Calculated properties

| Crystal | Space group | Case | Functional | Remark | Result | lab value |
|---|---|---|---|---|---|---|
| NiCu₂Al | Cm, No. 8 | neutral Cu-on-Ni antisite (Cu_Ni), 36-atom supercell | DFT-r2SCAN | - | N(E) within ~0.4 eV of EF 0.438 states/eV per atom | - |
| YAuBi₂ | P4/mmm, No. 123 | neutral Y-on-Bi antisite (Y_Bi), relative to the pure elements, supercell of 32 atoms | DFT (LDA) | doubtful: it includes the strain energy of another functional's geometry | ΔEf -1.6 eV | - |
| Al₆P₅As | C222, No. 21 | - | PET-OMat-S (machine-learned potential) | - | ΔEf -0.6 eV atom⁻¹ | - |
| Fe2Pt4Ni3 | C2/m | (110) surface, 10.2 Å film | DFT-HSE06 | doubtful: it includes the strain energy of another functional's geometry | γ_surf 2.0 J/m^2 | - |
| LaAl₃Si | I4mm, No. 107 | Ge substituting for Al (Ge_Al) (5-fold site), on 1 of 15 sublattice sites | LAK | doubtful: it includes the strain energy of another functional's geometry | substitution energy 0.1 eV | - |
| Mg₂PbSnSe₄ | Pmm2, No. 25 | neutral Sn-on-Mg antisite (Sn_Mg) (site 1 of 2), 32-atom supercell | DFT-HSE06 | - | mean radial displacement of the defect's first coordination shell (positive outward) 0.133 angstrom; largest displacement magnitude among host-lattice atoms 0.172 angstrom | - |
| FePO₄ (iron phosphate) | C2, No. 5 | - | DFT-HSE06 | - | calculated largest energy gap near the Fermi level 4.322 eV; calculated HOMO-LUMO gap 4.322 eV; highest spin moment of any atom 4.197 Bohr magnetons | FePO4 (Pnma): ordered moment = 4.15 μB (for Fe, at 2 K, by neutron diffraction, on a powder) |
| Ga₈P₇As | Fmm2, No. 42 | - | DFT-r2SCAN | - | unit-cell parameter a 7.747 angstrom; b lattice parameter 15.49 angstrom; lattice parameter c 10.95 angstrom | - |
| BaFe₂Se₄ | I4/m, No. 87 | (100)-oriented surface, 11.5 Å thick layer | MVS | - | N(E) within ~0.2 eV of EF 0.639 states/eV per atom; spin polarization P close to the Fermi level 39.57 %; highest spin moment of any atom 3.438 Bohr magnetons | - |
| In₃GaAl₂P₆ | Cm, No. 8 | - | DFT-r2SCAN | - | calculated band gap Eg 1.8 eV | - |
| Mg3Y2Cu | P63/mmc | - | DFT-HSE06 | - | calculated band gap Eg 0.0 eV | - |
| Sc₂Mn₂Ga₂C | C2/m, No. 12 | (100)-oriented surface, 13.0 Å thick layer | DFT-PBEsol | doubtful | vacuum work function 4.0 eV | - |
| Ga₅AlN₆ | Pmm2, No. 25 | Ge substituting for Ga (Ge_Ga) (site 1 of 3), on 1 of 20 sublattice sites | r2SCAN+D3(BJ)-ATM | - | calculated largest energy gap near the Fermi level 2.482 eV; calculated HOMO-LUMO gap 0.000 eV | - |
| Ga7AsSb6 | Imm2 | - | r2SCANh | - | calculated largest energy gap near the Fermi level 0.746 eV; calculated HOMO-LUMO gap 0.746 eV | - |
| LuAlO₃ (LuAP) | Pm3̄m, No. 221 | - | HSE06+BSE | - | refractive index at 589 nm including excitonic effects 2.175 | LuAlO3 (Pnma): refractive index = 1.94 (298 K, Ce-activated) |
| MgAg8Sn2 | C2/m | - | PET-OMat-S (machine-learned potential) | - | cell volume per atom 19 A^3/atom | - |
| Ni2AgAl3 | P4/mmm | - | MACE-MPA-0 (machine-learned potential) | - | elastic stiffness constant C44 48.32 GPa; Poisson's ratio from the Hill-averaged bulk and shear moduli 0.329; longitudinal acoustic velocity (polycrystalline average) 5.493 km/s; transverse acoustic velocity vT in polycrystalline form 2.772 km/s; Debye temperature ΘD from the average sound velocity 389.1 K | - |
| W2AgCuAl8 | P312 | neutral W vacancy (next to 3 Ag and 9 Al), 36-atom cell, from the pure elements | DFT-PBEsol | - | ΔEf 0.3 eV | - |
| HfW₂ | P6₃/mmc, No. 194 | Ta substituting for W (Ta_W) (6-fold site), on 1 of 24 sublattice sites | PET-OMat-S (machine-learned potential) | - | substitution energy 0.2 eV | - |
| KRbSn₂S₂O | C2/m, No. 12 | - | MACE-MPA-0 (machine-learned potential) | doubtful: it relaxed to a cell whose proportions differ from the given one's by over 8% | B0 20 GPa | - |
| HfRu2FeC | P4/mmm | neutral Ru vacancy, 30-atom cell | DFT-r2SCAN | - | N(E) within ~0.4 eV of EF 0.457 states/eV per atom; spin polarization P close to the Fermi level -8.30 %; total spin moment ms of the cell 4.766 Bohr magnetons; highest spin moment of any atom 1.497 Bohr magnetons | - |
| TiTaMoRu | F-43m | Sc substituting for Ta, 1 in 8 | r2SCAN+D3(BJ)-ATM | - | N(E) within ~0.4 eV of EF 0.731 states/eV per atom | - |
| Ti₃VFe₄ | P4/mmm, No. 123 | Mo substituting for Fe (Mo_Fe) (8-fold site), on 1 of 16 sublattice sites | r2SCAN+rVV10 | doubtful: it includes the strain energy of another functional's geometry | substitution energy 0.6 eV | - |
| WNiSi | Pnma, No. 62 | (001)-oriented surface, 10.4 Å thick layer | HISS | - | vacuum work function 4.6 eV | - |
| Cu3Zn | P63/mmc | - | BEEF-vdW | doubtful | N(E) within ~0.4 eV of EF 0.253 states/eV per atom | - |
| Sc3Pd12Sb | P4/mmm | neutral Sb-on-Pd antisite (site 2 of 5), 32-atom cell | vdW-DF3-opt2 | - | N(E) within ~0.4 eV of EF 0.528 states/eV per atom | - |
| K₂NaBi | P6₃/mmc, No. 194 | (101̄0)-oriented surface, 4.9 Å thick layer | DFT-r2SCAN | - | γ_surf 0.3 J/m^2 | - |
| Sr₂Ir₃CuGa₄ | P4̄m2, No. 115 | - | OFR2 | doubtful: it includes the strain energy of another functional's geometry | ΔEf -0.5 eV atom⁻¹ | - |
| TiBi2 | I4/mcm | (101) surface, 6.7 Å film | DFT-PBEsol | - | γ_surf 0.8 J/m^2 | - |
| LaRuCoB2 | I-4m2 | - | BEEF-vdW | - | N(E) within ~0.2 eV of EF 0.332 states/eV per atom | - |
| Mg₂ZrO₄ | Fd3̄m, No. 227 | neutral O vacancy (V_O), relative to the pure elements, supercell of 28 atoms | MS-PBEl | doubtful: it includes the strain energy of another functional's geometry | ΔEf 6.5 eV | - |
| Ni₃GeSi₂ | P2₁/m, No. 11 | (001)-oriented surface, 7.9 Å thick layer | rev-vdW-DF2 | doubtful: it includes the strain energy of another functional's geometry | γ_surf 1.9 J/m^2 | - |